First-principles data

SevenNet-0 (machine-learned potential) gives Cs1 H4 K3 S4 (R3m) a V/N of 26 Å^3/atom.

rVV10 predicts that Ga2 Pd1 Sc3 (P4/mmm) has a mean density of states in a window of roughly ±0.2 eV centred on E_F of 0.501 states/eV per atom.

GGA-PBEsol predicts that Au1 N2 P1 (I-42d) has an average electron effective mass of 0.45 mₑ.

r2SCAN meta-GGA predicts that Al1 Ga1 S3 (R32) has an a-axis length of 6.091 angstrom, a c of 16.51 angstrom, a crystallographic density D_x of 3.624 g/cm3 and a mean nearest-neighbor separation of 2.384 angstrom.

HSE06 hybrid DFT predicts that B4 Nb1 Ti1 (Pmma) (superlattice with a 2 + 2 repeat) has a V/N of 9 Å^3/atom.

In the lab, ZnSe (F-43m) shows a band gap of 2.7 eV (p-type). HSE06 hybrid DFT gives cubic ZnSe (+3% axial strain along [111] at fixed cross-section) a theoretical lowest direct band-gap energy E_dir of 2.231 eV.

GGA-PBEsol gives Te2 Zr1 (Fd-3m) (remark: without LO-TO splitting) a highest Γ-point phonon frequency of 206 cm-1.

MACE-MPA-0 (machine-learned potential) gives Li2 S2 Se2 Sn1 Zn1 (C2) a polycrystalline shear modulus in the Voigt-Reuss-Hill approximation of 18.47 GPa, a polycrystalline Young's modulus (Hill) of 47.27 GPa, a maximum phonon frequency at Γ (simulation cell) of 362.3 cm-1, a Poisson's ratio from the Hill-averaged bulk and shear moduli of 0.280, an aggregate compressional wave velocity V_P of 4.018 km s⁻¹ and an aggregate shear-wave velocity V_S of 2.223 km s⁻¹.

PET-OMat-S (machine-learned potential) predicts that In2 P2 Sr1 (R-3m) has an elastic stiffness constant C44 of 22.77 GPa, a Poisson's ratio from the Hill-averaged bulk and shear moduli of 0.262, an aggregate compressional wave velocity V_P of 4.327 km s⁻¹, an aggregate shear-wave velocity V_S of 2.459 km s⁻¹ and a Debye temperature from elastic constants of 271.6 K.

GGA-PBEsol gives Ge1 Hg2 Sb4 Si1 (I-4) a ΔE_f of 0.1 eV atom⁻¹.

HSE06 hybrid DFT gives InGa3Al2As6 (Cm) a theoretical electronic band gap of 1.3 eV.

GGA-PBEsol gives Al1 Ga2 N2 P1 (P3m1) (biaxially strained by -1% in the (11-20) plane) a V/N of 14 Å^3/atom.

r2SCAN meta-GGA predicts that Ge2 La1 Pt1 Si1 (I4mm) has a crystallographic density D_x of 8.603 g/cm3, a mean nearest-neighbor separation of 2.600 angstrom, an a-axis length of 4.486 angstrom, a c of 9.732 angstrom and a mean bond length between the Pt site and its 5 nearest neighbours of 2.488 angstrom.

As measured, unstrained Pd (Fm-3m) has a band gap of 0 eV (a metal, no gap). HSE12s predicts that dhcp Pd ([11-20] axis strained uniaxially by +0.8%) has a theoretical electronic band gap of 0.0 eV.

MS2 gives Mg1 Sn1 (P-6m2) (lattice parameters set to InSn values) a mean density of states in a window of roughly ±0.2 eV centred on E_F of 0.476 states/eV per atom.

Experiment gives AgGaSe2 (I-42d) at ambient pressure a volume of 24.42 Å³/atom (diffraction). HSE06 hybrid DFT predicts that chalcopyrite AgGaSe2 (1.5 GPa) has a V/N of 24 Å^3/atom.